DFT results

LiRuIn2 (space group Fm-3m, #225) was studied in GGA-PBEsol (remark: without LO-TO splitting), where its top zone-centre optical mode equals 347 cm^-1. Hg7S2Se3Te2 (space group R3m, #160) was studied in PET-MAD-S 1.6+D3(BJ) (machine-learned potential) (remark: without LO-TO splitting), where its top zone-centre optical mode equals 258 cm^-1. RbBeP (space group P-6m2) was studied in PET-OMAD-S (machine-learned potential) (remark: without LO-TO splitting), where its top zone-centre optical mode equals 593 cm^-1. Within PET-OMat-S (machine-learned potential), Sr2BeAs2 (space group Cmc21) (remark: without LO-TO splitting) is found to have a top zone-centre optical mode of 507 cm^-1. Cu2TiCl6 (space group R3) (on the lattice of Cu2SnCl6) was studied in rVV10 (remark: without LO-TO splitting), where its top zone-centre optical mode equals 304 cm^-1. Within MACE-MPA-0 (machine-learned potential), CsRb2Ir3Se6 (space group Cm, #8) (same cell size and shape as CsRb2Ir3S6) (remark: without LO-TO splitting) is found to have a top zone-centre optical mode of 235 cm^-1. Within r²SCAN, MgCdSe2 (space group R3m, #160) (remark: without LO-TO splitting) is found to have a top zone-centre optical mode of 281 cm^-1. NbNi4 (space group I4/m) was studied in HSE06 (remark: without LO-TO splitting), where its top zone-centre optical mode equals 240 cm^-1. Within PBEsol+D3, cubic boron monoarsenide (space group F-43m, #216) (uniaxially strained by +1.5% along [001]) (remark: without LO-TO splitting) is found to have a top zone-centre optical mode of 692 cm^-1. As measured, unstrained BAs (zinc blende, F-43m) has a highest zone-centre phonon of 698 cm⁻¹ (single crystal, 294 K, Raman spectroscopy). Ga2Al4N5P (space group P3m1) (+1.5% biaxial strain in the (11-20) plane) was studied in GGA-PBEsol (remark: without LO-TO splitting), where its top zone-centre optical mode equals 761 cm^-1. WPd2Ag (space group P4/mmm, #123) was studied in GGA-PBEsol (remark: without LO-TO splitting), where its top zone-centre optical mode equals 213 cm^-1. RbKO2 (space group C2/c, #15) (uniaxially strained by +0.75% along [001]) was studied in PET-MAD-S 1.6+D3(BJ) (machine-learned potential) (remark: without LO-TO splitting), where its top zone-centre optical mode equals 877 cm^-1.